First-principles data

Be3CdS3Se (No. 25) by mBEEF => V/N 17.5 Å^3/atom
CoNi5Pt2 (No. 139), +1.5% uniaxial strain along [001] by r2SCAN => density of electronic states g(E) within roughly 0.2 eV on either side of the Fermi level 1.022 states/eV per atom, near-E_F spin polarization -65.92 %, highest spin moment of any atom 2.109 μ_B
GeMgO3 (No. 11), at 4 GPa by PBEsol+D3(BJ) => computed energy band gap 3.33 eV [experiment: GeMgO3 (Pbca) at ambient pressure: optical gap 5.68 eV (polycrystal, 295 K, diffuse reflectance)]
SeSn (No. 139) by PBEsol => density of electronic states g(E) within roughly 0.2 eV on either side of the Fermi level 0.129 states/eV per atom
ordered Ta0.5Nb0.5N (No. 156) by r2SCAN => lattice parameter a 3.156 Å, cell length c 12.11 Å, density 9.596 g/cc, mean nearest-neighbour (NN) spacing 1.972 Å
ordered Pb3ZnTe0.5S0.5Se3 (No. 107) by r2SCAN => density 7.513 g/cc, mean nearest-neighbour (NN) spacing 2.770 Å, lattice parameter a 6.114 Å, cell length c 23.74 Å, mean distance between the zinc site and the 6 closest atoms 2.898 Å
α-F2Kr (No. 139), at 2 GPa by r2SCAN+D3(BJ) => V/N 16.3 Å^3/atom
ordered In2SSe1.5Te0.5 (No. 6) by rev-vdW-DF2 => lattice parameter a 7.011 Å, b 3.960 Å, cell length c 9.673 Å, density 5.492 g/cc, mean nearest-neighbour (NN) spacing 2.610 Å, conventional unit cell angle β 91.50 °
beta-InSe (No. 194), +2.4% shear strain between [1-100] and [11-20] by GW (G0W0@PBE) => computed energy band gap 1.21 eV [experiment: InSe (P63/mmc): band gap 1.34 eV (as the energy of the lowest free exciton, at 17 K, by optical absorption, on a single crystal)]
Cs2I6Nb (No. 225), +2.4% biaxial strain in the (110) plane by r2SCAN (remark: doubtful: a missing or small moment may come from starting with too little spin, or none) => density of electronic states g(E) within roughly 0.2 eV on either side of the Fermi level 1.214 states/eV per atom
PtF4 (I41md), +1.5% uniaxial strain along [110], other dimensions held by BLYP (remark: doubtful) => electron effective mass m* 4.32 mₑ
Mg3P4Pd3 (No. 215) by MACE-MPA-0 (machine-learned potential) => formation energy per atom -0.39 eV/atom